DFT results

PBEsol predicts that Pb₃Zn₂S₂Te₃ (Cm, No. 8) (remark: doubtful) has an effective mass of electrons of 0.24 m_0.

HSE06 gives SnSi₃ (Cmcm, No. 63) a calculated minimum vertical band gap of 1.019 eV.

Experiment gives CuSeO3 (P21/c) at ambient pressure a volume of 13.36 Å³/atom (diffraction). r2SCAN+D3(BJ) predicts that CuSeO₃ (P1̄, No. 2) (at 2 GPa) (remark: not the ground state) has an average volume per atom of 12.9 Å3/atom.

HSE06 predicts that InAlGa2O6 (Cm) (remark: without LO-TO splitting) has an ω_max(Γ) of 760 cm⁻¹.

PBEsol predicts that SrBePH (P3m1) has a total (electronic + ionic) dielectric constant of 13.5.

LAK gives BaVO₂ (R3̄m, No. 166) (remark: not the ground state) an electronic DOS in a window of about ±0.2 eV centered on the Fermi energy of 0.953 states/eV per atom, a mean Fermi velocity ⟨vF⟩ of 0.572 10⁵ m/s, an electron spin polarization in an energy window around EF of 90.89 % and a largest atomic spin magnetic moment of 2.462 μB.

HSE06 gives LaRh₂PtB (P4/mmm, No. 123) (remark: without LO-TO splitting) an ω_max(Γ) of 536 cm⁻¹.

PBEsol predicts that L12 VRh₃ (+1.2% uniaxial strain along [001]) (remark: without LO-TO splitting) has an ω_max(Γ) of 233 cm⁻¹.

PBEsol predicts that ZrNbWPd (Immm) (-2% uniaxial strain along [010]) (remark: without LO-TO splitting) has an ω_max(Γ) of 255 cm⁻¹.

PBEsol gives Ca₂Ir₂ZnSi (P4mm, No. 99) an elastic constant C44 of 33.87 GPa, a Poisson's ratio (Hill) of 0.230, a polycrystalline longitudinal sound velocity of 3.972 km s⁻¹, a transverse wave speed cT in a polycrystalline solid of 2.353 km s⁻¹ and an elastic-constant Debye temperature TD of 285.4 K.

Experiment gives unstrained AlN (zinc blende, F-43m) a band gap of 5.34 eV (indirect). HSE06 predicts that AlN (F4̄3m, No. 216) (-2% uniaxial strain along [110]) has a calculated E_gap of 4.43 eV.

r2SCAN+rVV10 gives MoCu₂Al (Cmmm, No. 65) an electronic DOS in a window of about ±0.4 eV centered on the Fermi energy of 0.280 states/eV per atom.

LDA predicts that Al₂BiSbTe₄ (P2/m, No. 10) has an average volume per atom of 26.8 Å3/atom.

r2SCAN gives In₂Te₃ (P2₁/m, No. 11) (remark: without LO-TO splitting) an ω_max(Γ) of 200 cm⁻¹.

r2SCAN predicts that Hf₂MnRh (P4/mmm, No. 123) (-0.8% uniaxial strain along [110]) has a unit cell dimension a of 3.184 Å, a lattice constant c of 6.400 Å, a crystal density of 13.17 g/cm3, an avg. NN distance rNN of 2.730 Å, a shortest bond length from Mn to its first coordination sphere of 2.707 Å and a longest Mn–neighbour distance in the first coordination sphere of 2.729 Å.

Experiment gives unstrained SiC (3C (zinc blende), F-43m) a highest zone-centre phonon of 797.5 cm⁻¹ (292 K, FTIR reflectance). PET-OMat-S (machine-learned potential) gives 4H-SiC (+4.5% shear strain between [0001] and [1-100]) (remark: without LO-TO splitting) an ω_max(Γ) of 901 cm⁻¹.